We ran RPBE on rutile MnF2 (P42/mnm) (remark: of the electrons alone, at long wavelengths) and found that its refractive index is 1.64 and its birefringence is 0.00864. Experimentally, it has a refractive index of 1.476 (rutile, single crystal) and a size of the birefringence of 0.029 (at 632 nm).

We ran RPBE on wurtzite CdS (P6₃mc) (remark: of the electrons alone, at long wavelengths) and found that its refractive index is 2.43 and its birefringence is 0.0149. In experiments on CdS (P63mc), the refractive index is 2.6 (single crystal, at luminescence light) and the size of the birefringence is 0.023 (hexagonal, at 589 nm).

We ran PBE+D3 on orthorhombic LaGaO₃ (Pnma) (remark: of the electrons alone, at long wavelengths) and found that its refractive index is 2.24 and its birefringence is 0.0318.

We ran PBE0 on triclinic Ag₂Mo₂O₇ (remark: it relaxed far from the starting structure; of the electrons alone, at long wavelengths) and found that its refractive index is 2.05 and its birefringence is 0.164.

When rock-salt PbSe is calculated with B3LYP (remark: of the electrons alone, at long wavelengths), the refractive index is 3.82 and the birefringence is 0.000. Experimentally, it has a refractive index of 4.65 (at 1240 nm).

When cubic AlSb is calculated with r2SCANh (remark: of the electrons alone, at long wavelengths), the refractive index is 3.11 and the birefringence is 0.000. In the lab, it shows a refractive index of 3.2 (cubic, at 5000 nm).

We ran revPBE on MnNb₂O₆ (Pbcn) (remark: of the electrons alone, at long wavelengths) and found that its refractive index is 2.52 and its birefringence is 0.148.

When rock-salt CaSe (Fm-3m) is calculated with PBE0 (remark: of the electrons alone, at long wavelengths), the refractive index is 2.22 and the birefringence is 0.000. In experiments on it, the refractive index is 2.274 (B1, at 589 nm).

We ran revPBE+D3 on Ba₃MgSb₂O₉ (P6₃/mmc) (remark: of the electrons alone, at long wavelengths) and found that its refractive index is 2.00 and its birefringence is 0.0356.

We ran BLYP on InI (Cmcm) (remark: it relaxed far from the starting structure; of the electrons alone, at long wavelengths) and found that its refractive index is 1.83 and its birefringence is 0.595.

When α-NbO2 (I41/a) is calculated with PBE+D3 (remark: of the electrons alone, at long wavelengths), the refractive index is 3.62 and the birefringence is 0.294.

When Na2WO4 (Fd-3m) is calculated with PBE0 (remark: of the electrons alone, at long wavelengths), the refractive index is 1.62 and the birefringence is 0.000. In experiments on it, the refractive index is 1.679 (powder, at 589 nm, grain immersion).

We ran DFT-PBE on chalcopyrite CuGaS₂ (I-42d) (remark: of the electrons alone, at long wavelengths) and found that its refractive index is 2.98 and its birefringence is 0.00683. When CuGaS2 (I-42d) is measured, the refractive index is 2.67 (chalcopyrite) and the size of the birefringence is 0.0057 (ne < no).

When BaHo2ZnO5 (Pnma) is calculated with BLYP (remark: of the electrons alone, at long wavelengths), the refractive index is 2.10 and the birefringence is 0.0224.

We ran PBE0 on Mg2Si (Fm-3m) (remark: of the electrons alone, at long wavelengths) and found that its refractive index is 3.52 and its birefringence is 0.000. In the lab, Mg2Si (Fm-3m) shows a refractive index of 3.65.

We ran DFT-PBE on zircon-type ZrSiO₄ (remark: of the electrons alone, at long wavelengths) and found that its refractive index is 2.04 and its birefringence is 0.0602. When it is measured, the refractive index is 1.97 (zircon, approximate mean index) and the size of the birefringence is 0.059 (zircon, at 589 nm, high type).

We ran BLYP on cubic SrF₂ (Fm-3m) (remark: of the electrons alone, at long wavelengths) and found that its refractive index is 1.48 and its birefringence is 0.000. Measurements on it find a refractive index of 1.459 (at 300 nm).

We ran revPBE+D3 on MgO (Fm-3m) (remark: of the electrons alone, at long wavelengths) and found that its refractive index is 1.78 and its birefringence is 0.000. Measurements on MgO (Fm-3m) find a refractive index of 1.73 (at 589 nm).

We ran r2SCAN+D3 on epsilon-FeSi (P2₁3) (remark: of the electrons alone, at long wavelengths) and found that its refractive index is 5.64 and its birefringence is 0.000.

We ran DFT-r2SCAN on orthorhombic perovskite SmScO₃ (r2SCAN+rVV10 optimized structure) (remark: of the electrons alone, at long wavelengths) and found that its refractive index is 2.12 and its birefringence is 0.0568. Measurements on SmScO3 (Pnma) find a refractive index of 2.07 (film, ellipsometry at 400 nm).

We ran HSE06+D3 on scheelite-type NaIO₄ (I4₁/a) (remark: of the electrons alone, at long wavelengths) and found that its refractive index is 1.69 and its birefringence is 0.0405. Measurements on it find a refractive index of 1.743 (powder, at 589 nm, along c, grain immersion in white light).

When niter (KNO₃) is calculated with revPBE+D3 (remark: of the electrons alone, at long wavelengths), the refractive index is 1.43 and the birefringence is 0.167. As measured, it has a refractive index of 1.335 (at 589 nm, lower of two listed indices) and a size of the birefringence of 0.172 (niter, single crystal, at 589 nm).

We ran r2SCAN+D3 on CdIn₂S₄ (Fd-3m) (remark: of the electrons alone, at long wavelengths) and found that its refractive index is 2.52 and its birefringence is 0.000. As measured, it has a refractive index of 2.55.

When Dy₃Ga₅O₁₂ garnet is calculated with DFT-PBEsol (remark: of the electrons alone, at long wavelengths), the refractive index is 2.05 and the birefringence is 0.000.